Computed values

As measured, NiTi (P21/m) has a volume of 13.69 Å³/atom (diffraction). NiTi [I4/mmm] was studied in PET-OMat-S (machine-learned potential), where its volume equals 14 Å³/atom.
Within GGA-PBEsol, InO4Sb3Se2 [Amm2] (pressurized to 4 GPa) is found to have a volume of 16 Å³/atom.
CCr2NNb2 [P4mm] was studied in GGA-PBE, where its density of states within about 0.2 eV of the Fermi level equals 0.406 states/eV per atom.
MgCd2ZnTe4 [I-4] was studied in GGA-PBE, where its energy of formation equals -0.6 eV/atom.
In the lab, CeO2 (fluorite, Fm-3m) shows a band gap of 3.2 eV (single crystal, UV-visible absorption). CeO2 (cerium(IV) oxide) [P42/mnm] was studied in HSE06, where its theoretical band gap equals 4.1 eV.
CrVO4-type O4PV [Cmcm] ((001) biaxial strain, ε_∥ = -2.25%, ε_⊥ = 0) was studied in r²SCAN, where its net moment equals 0.3 μB/atom.
ordered GeS0.5Se0.25Te0.25 [Pm] ((001)-plane biaxial strain: -1%) was studied in rev-vdW-DF2, where its lattice constant b equals 3.810 Å, its lattice constant c equals 11.05 Å, its density equals 4.991 g/cm³, its mean distance to the nearest neighbour equals 2.491 Å, its shortest distance from Te to its first shell of neighbours equals 2.717 Å and its strain normal to the (001) plane equals 0.514 %.
C4Ge3Si6Zr [R3m] was studied in LDA, where its volume equals 14 Å³/atom.
Br6PTl3 [Fm-3m] (pressurized to 1.5 GPa) was studied in GGA-PBE, where its volume equals 34 Å³/atom.
AsBa2BiZn [Ima2] (+2.4% axial strain in the [100] direction) was studied in GGA-PBE, where its lattice constant a equals 7.096 Å, its lattice constant b equals 7.125 Å, its lattice constant c equals 14.01 Å, its density equals 5.852 g/cm³, its mean distance to the nearest neighbour equals 2.980 Å and its shortest distance from Bi to its first shell of neighbours equals 2.922 Å.
CaFeO6PbSr [F-43m] was studied in GGA-PBE, where its density equals 6.068 g/cm³, its mean distance to the nearest neighbour equals 2.115 Å, its lattice constant a equals 8.107 Å and its mean distance from the Pb site to its 6 nearest neighbours equals 2.160 Å.
Within r²SCAN, wurtzite indium(III) antimonide [P63mc] is found to have a lowest optical phonon at the zone centre (negative if imaginary) of 32.15 cm⁻¹.
Ag3VO4 [P-1] was studied in HSE06, where its theoretical band gap equals 2.1 eV.
Within GW (G₀W₀@LDA), HfSSe [P2/m] is found to have a theoretical band gap of 0.9 eV.
A sheet of Mo2SSe3 (+1.5% biaxial strain in its plane) was studied in PBE+rVV10L (remark: doubtful), where its ionization energy equals 5.4 eV.
beta-sodium disulfide [P63/mmc] was studied in SCAN, where its mean electron mass equals 0.56 m_e.
B19 IrMo [Pmma] (-1% axial strain in the [010] direction) was studied in r²SCAN, where its density of states within about 0.2 eV of the Fermi level equals 0.662 states/eV per atom, its mean Fermi velocity equals 5.900 10⁵ m/s, its energy relative to the unstrained cell equals 2.732 meV/atom and its uniaxial stress, positive in tension equals -6.129 GPa.
Cr2Lu3Si3 [Cmcm] was studied in GGA-PBE, where its energy of formation equals -0.5 eV/atom.
BiHf2NaO6 [R3] was studied in GGA-PBEsol, where its elastic constant C13 equals 71.07 GPa, its elastic constant C33 equals 176.3 GPa, its elastic constant C44 equals 71.26 GPa, its Poisson's ratio (Hill average) equals 0.262, its longitudinal speed of sound in a polycrystal equals 5.019 km/s and its transverse speed of sound in a polycrystal equals 2.852 km/s.
hcp Ag [P63/mmc] (-2.4% biaxial strain in the (0001) plane) was studied in GGA-PBE (remark: without LO-TO splitting), where its top optical phonon equals 155 cm-1.
Within revPBE, Ag2CdPb [F-43m] is found to have a volume of 23 Å³/atom.
Within MEAM (force field), Co2Cu3 [R-3m] (+0.5% biaxial strain in the (0001) plane) is found to have a volume of 12 Å³/atom.
PbS2Sn [Imma] was studied in MACE-MPA-0 (machine-learned potential), where its energy relative to the P4/mmm order equals -0.267 meV/atom.
Within PET-OMat-S (machine-learned potential), ZrWSe4 [P4/mmm] (remark: without LO-TO splitting) is found to have a top optical phonon of 214 cm-1.
Within GGA-PBEsol, AuPdTi2 [Pmm2] (-0.75% axial strain in the [001] direction) is found to have a longest distance from Pd to its first shell of neighbours of 2.916 Å and a mean transverse strain of 0.228 %.
As measured, AgCl (Fm-3m) has a volume of 21.33 Å³/atom (diffraction). rock salt silver(I) chloride was studied in r²SCAN, where its volume equals 21 Å³/atom.
Within PET-OMat-S (machine-learned potential), FeTaO4 [F222] (-0.8% uniaxial strain along [100]) is found to have an energy relative to the unstrained cell of 0.737 meV/atom and a uniaxial stress, positive in tension of -2.173 GPa.
Within PET-OMAD-S (machine-learned potential), AgAsAuK4Sb [Cm] ((001)-plane biaxial strain: +0.75%) is found to have a volume of 31 Å³/atom.
CLiNi3 [Pm-3m] was studied in WC, where its net moment equals 0.0 μB/atom.
ordered Al1.5Ga0.5O3 [Cm] was studied in GGA-PBE, where its lattice constant a equals 12.10 Å, its lattice constant b equals 2.982 Å, its lattice constant c equals 5.720 Å, its density equals 4.086 g/cm³, its mean distance to the nearest neighbour equals 1.812 Å and its β of the conventional cell equals 103.7 °.
YB6 (yttrium hexaboride) [Pm-3m] was studied in SCAN, where its density of states within about 0.2 eV of the Fermi level equals 0.117 states/eV per atom.
ordered InTe0.375Se0.375S0.25 [P3m1] (sheared by +1.2% between the [11-20] and [0001] axes) was studied in PBE+D3(BJ), where its mean distance to the nearest neighbour equals 2.701 Å, its shortest distance from Se to its first shell of neighbours equals 2.675 Å and its longest distance from Se to its first shell of neighbours equals 2.680 Å.